Computed values

compound & symmetry & system & functional & remark & result & measured \\
\hline
C$_{10}$H$_{20}$N$_{6}$NiO$_{8}$S$_{2}$ & P$\bar{1}$, No. 2 & at 2 GPa & HSE06+D3(BJ) & doubtful: the cell isn't fully relaxed & calculated lowest direct bandgap 3.755 eV & - \\
Bi2Se2Te & R3m & +3% biaxial strain in the (0001) plane & HSE06+D3 & - & calculated lowest direct bandgap 0.580 eV; strain energy per atom 13.60 meV/atom; average in-plane stress (tensile positive) 2.325 GPa & unstrained Bi2Se2Te (alloy, R-3m): band gap = 0.25 eV (ARPES at 10-80 K) \\
Hf$_{4}$ZrSSe$_{9}$ & P3m1, No. 156 & - & rev-vdW-DF2 & - & calculated lowest direct bandgap 0.958 eV & - \\
Ag$_{3}$PS$_{4}$ (silver tetrathiophosphate) & Pmn2$_{1}$, No. 31 & +6.75% shear strain between [001] and [010] & GGA-PBEsol & - & calculated lowest direct bandgap 1.041 eV & unstrained Ag3PS4 (Pmn21): optical gap = 2.43 eV (at room temperature, by diffuse reflectance) \\
Rb$_{3}$ReO$_{4}$ & Imm2, No. 44 & -1.2% uniaxial strain along [001] & r2SCAN0 & - & calculated lowest direct bandgap 4.215 eV; optical transition energy (median) 10.22 eV & - \\
MgAgAlSe$_{3}$ & Cm, No. 8 & -2% uniaxial strain along [010] & GW (G0W0@HSE06) & - & calculated lowest direct bandgap 2.475 eV & - \\
MgCd$_{4}$S$_{2}$Se$_{3}$ & R3m, No. 160 & - & GW (G0W0@r2SCAN) & - & calculated lowest direct bandgap 1.910 eV & - \\
LiAgAuTaTe$_{4}$ & P222, No. 16 & - & GAM & - & calculated lowest direct bandgap 1.061 eV & - \\
Bi2S3 & Pccn & +0.8% biaxial strain in the (001) plane & HSE & - & calculated lowest direct bandgap 2.480 eV & Bi2S3 (Pnma): smallest direct gap = 1.7 eV (electrodeposited film) \\
R-phase BFO & - & +6.75% shear strain between [1-100] and [0001] & r²SCAN & - & calculated lowest direct bandgap 1.888 eV & - \\
Pd$_{2}$PtCd$_{2}$O$_{8}$ & C2/m, No. 12 & - & r²SCAN & - & calculated lowest direct bandgap 1.421 eV & - \\
Ga2SSeTe & Cm & - & evGW0@r2SCAN & - & calculated lowest direct bandgap 2.055 eV & - \\
B2Al4As5P & P3m1 & - & evGW0@r2SCAN & - & calculated lowest direct bandgap 1.264 eV & - \\
PbLaAlS4 & P21/m & - & r²SCAN & - & calculated lowest direct bandgap 2.695 eV & - \\
CB$_{4}$Cl$_{6}$O & R3m, No. 160 & - & r²SCAN & - & calculated lowest direct bandgap 4.735 eV & - \\
C4H8N3O4As & P1 & at 2 GPa & HSE06+D3(BJ) & - & calculated lowest direct bandgap 4.499 eV; hole effective mass (harmonic mean over directions) 4.128 m_0 & - \\